1. Zr4CoCu in I422: r2SCAN V/N 19 Å^3/atom
2. ScAsO3 in R3m: r2SCAN+rVV10 V/N 14 Å^3/atom
3. Hf4NiGe4 in C2/m: PBEsol V/N 17 Å^3/atom
4. ScGa17O18(AsO4)6 in P1: r2SCANh V/N 12 Å^3/atom
5. Cr2SiO4 in Fddd: r2SCAN V/N 11 Å^3/atom; vs experiment: volume 10.89 Å³/atom (diffraction)
6. ordered Mg1.5Zn1.5Ga4 in Immm: r2SCAN V/N 17 Å^3/atom
7. Zr2SnC MAX phase: r2SCAN V/N 18 Å^3/atom
8. anti-CdI2-type Ti2O in P-3m1: PBEsol V/N 12 Å^3/atom